Computed values

Task: estimate the HSE06 result for RbCuSc₂O₄ (P-6m2).
Answer: enthalpy of formation -2.65 eV per atom

Q: What does r2SCAN give for CaMnPt₆Al₂ (I4/mmm)?
A: The enthalpy of formation is -0.73 eV per atom.

Task: estimate the HSE06 result for ordered Sn₀.₁₂₅Ge₀.₅Si₀.₃₇₅ (P6₃mc).
Answer: calculated E_gap 0.51 eV

Q: What does r2SCAN give for Ni₂Pt (Immm)?
A: The net magnetization is 0.68 Bohr magnetons per atom.

Q: What does r²SCAN+rVV10 give for CsRb₃MgBr₆ (R-3c)?
A: The rigidity modulus is 8 GPa and the Young's modulus of elasticity is 21 GPa.

Task: estimate the r2SCAN result for ScH₂I (P2₁/m).
Answer: net magnetization 0.00 Bohr magnetons per atom

Task: estimate the HSEsol result for MgPH (Ama2).
Answer: calculated E_gap 2.70 eV

Task: estimate the r2SCAN result for interstitial H in Nd3Y4Pt3 (P63mc) (remark: 4f moments left out).
Answer: single-atom hydrogen binding energy in the host 0.97 eV, relaxation volume of one H interstitial 1.9 Å³ and Δμ_tot of the cell upon incorporation of a single H atom -1.07 Bohr magnetons

Task: estimate the r2SCAN result for an interstitial hydrogen atom (Hᵢ) in LiB₆C (Immm).
Answer: single-atom hydrogen binding energy in the host -2.07 eV, relaxation volume of one H interstitial 7.3 Å³ and Δμ_tot of the cell upon incorporation of a single H atom 1 Bohr magnetons

Q: What does r2SCAN give for Sr₃CaTa₂O₉ (P2₁/c)?
A: The average volume per atom is 13.7 Å³ per atom.

Q: What does r2SCAN give for Mg₂Ni₂₁B₆ (Fm-3m) (remark: the magnetic order is undecided)?
A: The net magnetization is 0.00 Bohr magnetons per atom.

Task: estimate the r²SCAN+D3 result for HfTe (P4/nmm).
Answer: net magnetization 0.00 Bohr magnetons per atom

Task: estimate the r2SCAN result for an interstitial hydrogen atom (Hᵢ) in Mg₂Co₃Ge (P6₃/mmc).
Answer: single-atom hydrogen binding energy in the host 0.08 eV, relaxation volume of one H interstitial 3.5 Å³, Δμ_tot of the cell upon incorporation of a single H atom 0.74 Bohr magnetons and drop in the cell's total magnetization with one H atom added -0.74 Bohr magnetons

Q: What does r²SCAN+rVV10 give for ordered HgTe₀.₇₅Se₀.₂₅ (Pmn2₁)?
A: The calculated E_gap is 0.00 eV.

Q: What does r2SCAN give for BaHfGe3O9 (P321)?
A: The enthalpy of formation is -2.26 eV per atom.

Q: What does r2SCAN give for Li₂BaSrSb₂ (Pmc2₁)?
A: The enthalpy of formation is -1.13 eV per atom.

Q: What does HSE06 give for ordered Ga₁.₅Al₀.₅O₃ (R3)?
A: The calculated E_gap is 5.27 eV.
In the lab, Ga1.5Al0.5O3 (alloy, monoclinic beta, C2/m) shows a band gap of 5.15 eV (film, XPS energy loss onset).

Task: estimate the PBEsol result for TaSeBr (C2/m).
Answer: Allen–Dynes logarithmic average frequency 5.0 meV, intrinsic London penetration depth 161 nm, intrinsic coherence length ξ_0 128 nm, spread of SC gap Δ(k) over the FS 225 % and λ × mean-squared phonon energy 58 meV²

Task: estimate the r²SCAN+rVV10 result for a (0 0 1) slab of RhBi₂ (P2₁/c).
Answer: electron work function 4.37 eV

Task: estimate the r²SCAN+rVV10 result for Hg₄Cd₃₀Te (C2/m) (remark: with most of the surface rearranged).
Answer: elongation of the equilibrium crystal shape 1.05, equilibrium morphology flatness 1.31, area fraction of the dominant facet family in the Wulff shape 31 %, average surface energy γ_avg of the Wulff particle 0.58 J/m² and formation energy of a 5-nanometer particle 0.127 eV per atom

Q: What does a learned potential, on a structure that the potential relaxed and DFT didn't give for Re₅B₆ (P6₃/mmc)?
A: The volume of the MLFF-optimized structure without DFT optimization is 10.07 Å³ per atom, the formation energy from a machine-learning potential on its own relaxed structure without DFT relaxation is -0.171 eV per atom and the machine-learned force field energy above the hull of competing phases (MLFF-optimised geometry, not optimised by DFT) is 172 meV/atom.

Q: What does r2SCAN give for a (2 0 1) slab of LaPrNi₈Ru₂ (Pmmm)?
A: The γ_surf is 1.86 J/m².

Q: What does r²SCAN+D4 give for a (0 0 1) slab of Nb₄Te₃Br₅ (P1)?
A: The γ_surf is 0.11 J/m².

Task: estimate the HSEsol result for beta-Zn₃(PO₄)₂ (P2₁/c).
Answer: calculated minimum direct band gap 5.35 eV, calculated density 4.44 g/cm³ and ΔE vs. competing phases 21 meV/atom
Experimentally, Zn3(PO4)2 (monoclinic) has a density of 4 g/cm³ (288 K).

Task: estimate the r²SCAN+U result for a (1 0 0) slab of BeMnHfO₄ (Pnma).
Answer: ionization potential (IP) 4.54 eV

Q: What does r²SCAN+rVV10 give for CsSrMgF₅ (P4/nmm)?
A: The enthalpy of formation is -3.78 eV per atom.

Task: estimate the r²SCAN+rVV10 result for OsTeS (P213).
Answer: rigidity modulus 114 GPa and Young's modulus of elasticity 278 GPa

Q: What does r2SCAN give for TmPt (P6₃/mmc) (remark: 4f moments left out)?
A: The net magnetization is 0.00 Bohr magnetons per atom.

Q: What does r2SCAN give for a (2 0 1) slab of Ta₂NiRu (Cmcm)?
A: The γ_surf is 2.63 J/m².

Task: estimate the r2SCAN result for the (100) surface of V6WRu (I4/mmm).
Answer: γ_surf 2.97 J/m²

Q: What does r²SCAN+rVV10 give for ZrW₂O₈ (P-1)?
A: The rigidity modulus is 57 GPa and the Young's modulus of elasticity is 137 GPa.

Task: estimate the revTPSS result for Yb₃InO (Pm-3m).
Answer: calculated density 10.13 g/cm³ and DOS(E_F) 2.48 per eV per atom